Calculated properties

inverse perovskite Sr3SbN / DFT-HSE06 / calculated direct gap E_g^dir 0.95 eV [experiment: optical gap = 1.15 eV (at an unstated temperature, by diffuse reflectance, on a powder)]
Sn3PbSe2S2 (Pm) / rev-vdW-DF2 / calculated direct gap E_g^dir 0.85 eV
Mg3ONBr (R3m) / DFT-HSE06 / calculated direct gap E_g^dir 2.93 eV
Al3PS3 (Cm) / DFT-HSE06 / calculated direct gap E_g^dir 2.70 eV